Simulation summary

DFT-HSE06 gives a (1 0 1) slab of rubidium hexabromotellurate (space group I4/m, #87) (thickness t = 18.6 Å) an E_vac − E_CBM of 3.63 eV.

DFT (LDA) gives Y₂Ru₄BCP₂ (space group C2/m, #12) a near-Fermi-level density of states (DOS, window half-width ≈ 0.4 eV) of 0.455 states/eV per atom.

BEEF-vdW predicts that the point defect V_Ti× (site 4 of 4) in Ti₃Te₅ (space group P-1, #2) (Te-rich case, periodic cell with 32 atoms) (remark: doubtful: it includes the strain energy of another functional's geometry) has an E_form of 0.30 eV.

r²SCAN+rVV10 gives the point defect Ni_Sn in 2H-tin disulfide (space group P-3m1, #164) (1/9 substitution) a lattice parameter a of 3.622 Å, a c lattice constant of 5.960 Å, an avg. dopant–NN distance (6 neighbors) of 2.325 Å and a change in average atomic volume of -2.171 %.

r²SCAN+rVV10 gives a (0 0 1) slab of Pb₂PdCl₆ (space group P2₁/c, #14) (thickness t = 8.1 Å) a calculated minimum direct band gap of 1.940 eV.

DFT (LDA) gives a (1 1 0) slab of HgGeSb₂ (space group I-42d, #122) (thickness t = 4.5 Å) a VBM depth below vacuum of 4.83 eV.

DFT-HSE06 predicts that LiPVO4F (space group P-1) (remark: doubtful) has a calculated largest eigenvalue gap in the neighborhood of the Fermi level of 3.097 eV.

SOGGA gives Y3Pt (space group Pnma) a calculated band-gap energy of 0.00 eV.

DFT-r2SCAN predicts that the point defect Co_Rh in RhPtGe₂ (space group Pmn2₁, #31) (1/8 substitution) has a lattice parameter a of 3.624 Å, a unit cell dimension b of 5.532 Å, a c lattice constant of 6.227 Å, an avg. dopant–NN distance (10 neighbors) of 2.669 Å and a change in average atomic volume of -0.808 %.

DFT-PBEsol gives a (1 1 0) slab of NbW₃Mo₂ (space group Imma, #74) (thickness t = 8.1 Å) a work function φ of 4.10 eV.

rMS-RPBEl predicts that the point defect Na_Mn× in Na₂MnSnSe₄ (space group P-4, #81) (relative to the pure elements, supercell of 32 atoms) (remark: doubtful: it includes the strain energy of another functional's geometry) has an E_form of 0.20 eV.

MS1 predicts that a (1 0 0) slab of CuZn₃Ga (space group Cmcm, #63) (thickness t = 8.6 Å) (remark: doubtful: it includes the strain energy of another functional's geometry) has a surface energy per unit area of 0.89 J/m².

As measured, undoped Y2O3 (cubic, Ia-3) has a band gap of 5.6 eV. DFT-PBEsol gives P substituting for O in cubic Y2O3 (space group Ia-3) (1 in 24) (remark: doubtful) a calculated largest eigenvalue gap in the neighborhood of the Fermi level of 1.495 eV.

DFT (LDA) gives the point defect Zn_Al in BaPd₂Al (space group R-3m, #166) (1/8 substitution) (remark: doubtful: it includes the strain energy of another functional's geometry) a substitution energy of 0.71 eV.

N12-SX gives a (1 0 0) slab of MgHg₄Se₅ (space group I-4m2, #119) (thickness t = 4.3 Å) an E_vac − E_CBM of 3.74 eV.

HSE12s gives a (1 0 1) slab of IrCo₄Al₅ (space group P4/mmm, #123) (thickness t = 11.2 Å) a largest local spin magnetic moment μ_spin of 1.985 μB.

DFT-HSE06 predicts that the point defect Si_Ga (next to 1 N) in Ga₃N₂P (space group P3m1, #156) (1/12 substitution) has a substitution energy of 0.02 eV.

DFT-r2SCAN gives the point defect Oᵢ× in Ba₆PN₂ (space group P-1, #2) (relative to the pure elements, supercell of 36 atoms) an E_form of -4.82 eV.

PBEsol+DMFT gives vanadium on the Ta site (next to 12 Co and 4 Ta) in TiTa₃Co₈ (space group P-4m2, #115) (1/6 substitution) a maximum dynamically screened moment of a d shell in the paramagnetic state of 0.958 μB and a maximum instantaneous local moment of a d shell of 2.126 μB.

In the lab, HfS0.8Se1.2 (alloy, CdI2-type layered hexagonal, P-3m1) shows a band gap of 1.54 eV (300 K, optical absorption). r²SCAN+D3(BJ) predicts that Hf₅S₄Se₆ (space group P-1, #2) has a calculated largest eigenvalue gap in the neighborhood of the Fermi level of 0.962 eV and a calculated electronic gap between occupied and empty levels of 0.962 eV.

revTPSS gives PbSbO₂I (space group Cmcm, #63) a me* of 0.35 m0.

DFT-HSE06 predicts that Y₈Ru (space group P-62m, #189) has a near-Fermi-level density of states (DOS, window half-width ≈ 0.4 eV) of 0.961 states/eV per atom.

DFT-r2SCAN predicts that Pt substituting for Cu in stannite Cu2ZnGeSe4 (space group I-42m) (1 in 8) has a substitution energy of 1.38 eV.

As measured, LaLuO3 (Pnma) has an optical gap of 5.6 eV (at an unstated temperature, on a single crystal). DFT-HSE06 gives the point defect Ti_Lu in orthorhombic lanthanum lutetium oxide (1/8 substitution) a calculated largest eigenvalue gap in the neighborhood of the Fermi level of 2.755 eV, a calculated electronic gap between occupied and empty levels of 2.743 eV, a total magnetic moment per cell of 1 μB and a largest local spin magnetic moment μ_spin of 0.753 μB.